## PbLi2GeS4 (I-42m, tetragonal), keeping the Li2PbGeSe4 lattice
SOGGA11-X results
calculated band gap: 4.6 eV
experimental value: unstrained PbLi2GeS4 (tetragonal, I-42m): band gap = 2.41 eV

## Y2GeS (R-3m)
HISS results
calculated band gap: 0.0 eV

## Zn2Ca2Ba (Cmmm, orthorhombic)
HSE12s results
calculated band gap: 0.0 eV

## BaGeAs2O8 (C2/m, monoclinic), under biaxial strain of +1% in the (001) plane, other dimensions fixed
DD-r2SCANH results
calculated band gap: 6.9 eV

## Tl3La3Se2STe3 (Cm, monoclinic)
HSE06 results
calculated band gap: 2.0 eV

## cubic HfSnO3
RS-DDH results
calculated band gap: 2.7 eV

## NiPdScMg (F-43m, cubic)
HISS results
calculated band gap: 0.0 eV

## Al2Pd3 (I4/mmm, tetragonal)
HSE06 results
calculated band gap: 0.0 eV

## CaO (calcium oxide) (P6_3/mmc, hexagonal), biaxially strained by +0.75% in the (0001) plane
HSE06 results
calculated band gap: 4.8 eV
experimental value: unstrained CaO (Fm-3m): band gap = 7.0 eV

## YGaH6 (R-3m), -1% biaxial strain in the (0001) plane
r2SCAN results
calculated band gap: 0.0 eV

## AuZn5 (P-62m), at 2.5 GPa
HSE06 results
calculated band gap: 0.0 eV

## InSc7O12 (Pm, monoclinic)
r2SCAN0 results
calculated band gap: 5.4 eV

## Ca3AsBrCl2 (P4/mmm, tetragonal), keeping the Ca3SbBrCl2 lattice
DD-r2SCANH results
calculated band gap: 3.7 eV

## Ir (iridium) (I4/mmm, tetragonal)
rev-vdW-DF2 results
calculated band gap: 0.0 eV
experimental value: Ir (phase not stated): band gap = 0 eV (metallic, no gap)

## ordered Ga0.4Al0.6N (Imm2, orthorhombic), P = 10 GPa
HSE06 results
calculated band gap: 4.5 eV
experimental value: Ga0.4Al0.6N (alloy, P63mc): band gap = 5.0 eV (film, 10 K, band-edge photoluminescence peak)

## ZnO (zinc oxide) (P3m1, trigonal), biaxially strained by +2.4% in the (0001) plane
GW (G0W0@HSE06) results
calculated band gap: 2.9 eV
experimental value: unstrained ZnO (P63mc): band gap = 3.4 eV (298 K)

## Ga5InSb3As3 (P3m1, trigonal)
optB88-vdW results
calculated band gap: 0.0 eV

## MoNbCN (R3m, rhombohedral)
r2SCAN+rVV10 results
calculated band gap: 0.0 eV

## Al2AgLiS4 (I-4, tetragonal)
PBEsol results
calculated band gap: 2.7 eV

## ScYRb2Se3S (Pm, monoclinic)
SCAN results
calculated band gap: 2.1 eV

## Zn2PdCa2 (C2/m, monoclinic)
HISS results
calculated band gap: 0.0 eV

## Au2CaSiSTe3 (Cm, monoclinic)
r2SCAN results
calculated band gap: 0.9 eV

## ordered Cd0.75Zn0.25Se0.25Te0.75 (R3m, rhombohedral), biaxially strained by -0.75% in the (10-10) plane
HSE06 results
calculated band gap: 1.3 eV

## Ca2ClFAt2 (P-4m2, tetragonal)
rVV10 results
calculated band gap: 2.9 eV

## Zn2NiRh (Fm-3m, cubic)
WC results
calculated band gap: 0.0 eV

## GaTa3C (Cmcm, orthorhombic)
HSE06 results
calculated band gap: 0.0 eV

## AlGa2NAs2 (Cm, monoclinic)
HSE12 results
remark: doubtful
calculated band gap: 0.4 eV

## ordered Ti1.5Hf0.5AlC (P3m1, trigonal)
HSE06 results
calculated band gap: 0.0 eV

## In2Ga3AsBi4 (R3m), on the lattice of In2Ga3AsSb4
HSE06 results
calculated band gap: 0.0 eV

## SnSr4Se5 (R-3m, rhombohedral)
PBEsol0 results
calculated band gap: 2.7 eV

## NbZnF6 (P312, trigonal)
r2SCAN results
calculated band gap: 0.0 eV

## TlScK2I6 (R3, rhombohedral)
r2SCAN results
calculated band gap: 2.5 eV